First-principles data

r2SCAN meta-GGA run on monoclinic lead phosphate finished: volume = 14 Å³ per atom [measured: volume 13.72 Å³/atom (diffraction)]
r2SCAN meta-GGA run on cubic Bi3 Cs1 F10 [Fm-3m] finished: energy of formation = -2.7 eV per atom
r2SCAN meta-GGA run on hexagonal Ca5 F1 Sb3 [P6_3/mcm] finished: energy of formation = -1.7 eV per atom
r2SCAN meta-GGA run on rhombohedral GdAl3(BO3)4 (gadolinium aluminum borate) [R32] finished: energy of formation = -3.1 eV per atom
r2SCAN meta-GGA run on (10-11)-oriented rhombohedral As1 K2 Pd3 surface [R-3m] finished: work function = 1.5 eV
Our DFT code and PySCF (cRPA) run on Cr3+-doped K2NaAlF6 compressed to 4 GPa finished: ²E level = 1.549 eV, Stokes shift of ⁴T2 = 0.255 eV, emission energy = 1.549 eV
r2SCAN meta-GGA run on rhombohedral Ba2 O6 Te1 Zn1 [R-3m] finished: net moment = 0.0 μB per atom
PBEsol, at the ground state's structure run on tetragonal Li2CaSiO4 (lithium calcium silicate) [I-42m] finished: estimated depth of Ce³⁺'s 5d level below the conduction band = 1.45 eV
r2SCAN+rVV10 run on tetragonal Cl4 Mg1 Rb2 [I4/mmm] finished: density = 2.84 g/cm³, energy above competing phases = -3 meV/atom, cohesive energy = 3.56 eV/atom
VASP (mBJ) run on 4H-BP drift region 6 µm thick with a doping level of 2 × 10¹⁵ cm⁻³ finished: breakdown voltage = 614 V, field at which electrons ionise 10⁴ times per cm = 1.34 MV/cm, electrons' drift velocity at breakdown = 0.865 10⁷ cm/s
HSE06, with the vacuum from r2SCAN+rVV10 run on Tl3IBr2 [P4/mmm], (110) surface finished: ionisation energy by HSE06 = 5.86 eV, electron affinity by HSE06 at the most stable face = 3.43 eV
r2SCAN meta-GGA run on SmPd2Au3 [P6/mmm] finished: volume = 19 Å³ per atom
r2SCAN+rVV10 run on tetragonal As1 Se1 Zr1 [P4/nmm] finished: volume = 20 Å³ per atom
r2SCAN+rVV10 run on (001)-oriented triclinic Br4 In3 Rb1 surface [P-1] finished: ionization potential = 5.0 eV
r2SCAN meta-GGA run on rhombohedral Cl6 Er1 Lu1 [R-3] (remark: 4f moments left out) finished: net moment = 0.0 μB per atom
r2SCAN meta-GGA run on Tl2Cu11Se7 [I4/mmm] finished: net moment = 0.0 μB per atom
r2SCAN meta-GGA run on HfO2: the (−111) surface of monoclinic HfO2 with 1 C, 1 O and 2 H added, structure 26279b finished: energy from the start = -3.84 eV
r2SCAN+rVV10 run on tetragonal Bi1 Pa3 [I4/mmm] finished: volume = 25 Å³ per atom
r2SCAN+D4, averaged at 300 K run on tetragonal bismuth oxychloride [P4/nmm] finished: mean hole mass = 1.12 mₑ
r2SCAN+rVV10 run on Be(OH)2 [P-4m2] finished: density = 2.18 g/cm³, energy above competing phases = 124 meV/atom, cohesive energy = 4.58 eV/atom [measured: Be(OH)2 (P212121): cohesive energy 517.98 kcal/mol (single crystal, atomization enthalpy at 298.15 K); Be(OH)2 (behoite, β, P212121): density 1924 kg/m³, or 1.924 g/cm³ (298 K)]
r2SCAN+rVV10 run on rhombohedral Te2 Tl1 Zr1 [R-3m] finished: net moment = 0.0 μB per atom
r2SCAN meta-GGA run on orthorhombic Ba1 Cu1 Si1 Sr1 [Pmmn] finished: net moment = 0.0 μB per atom
HSE (33% exact exchange) defect energies in mass action run on GaAs, doped with 10^19.7 cm⁻³ Be, grown at 900 °C with anion share 0.5 and 10^−1 bar of hydrogen, annealed at 400 °C finished: log10 of the holes per cm³ = 19.70, log10 of the compensating charge per cm³ = 16.35, supersaturation = -0.212 eV
r2SCAN meta-GGA run on hexagonal Mg1 O9 P3 Tl1 [P-6c2] finished: volume = 14 Å³ per atom
r2SCAN meta-GGA run on Ti3AlC2 [P63/mmc] finished: energy of formation = -0.9 eV per atom
r2SCAN meta-GGA run on NaLiSc2O4 [R-3m] finished: electronic permittivity by r2SCAN = 3.69
BEEF-vdW against the same structure run on rhombohedral H1 N1 Th1 [R-3m], compare: structure finished: energy in BEEF-vdW above the lower structure in its try's report = 18 meV per atom
r2SCAN meta-GGA run on hexagonal In1 Rh1 Y1 [P-62m] finished: volume = 21 Å³ per atom
r2SCAN meta-GGA run on hexagonal Al1 Ni1 Tb1 [P-62m] finished: volume = 18 Å³ per atom [measured: volume 18.21 Å³/atom (diffraction)]
r2SCAN+rVV10 run on rhombohedral C4 Mo2 Ta3 [R-3m] finished: density = 12.56 g/cm³, energy above competing phases = 17 meV/atom, cohesive energy = 8.05 eV/atom, states at Fermi level = 0.37 per eV per atom
r2SCAN+rVV10 run on MoPt [Pmma], (101) surface finished: surface energy = 3.3 J/m²
r2SCAN meta-GGA run on orthorhombic Ac1 B2 Os2 [Fddd] finished: volume = 16 Å³ per atom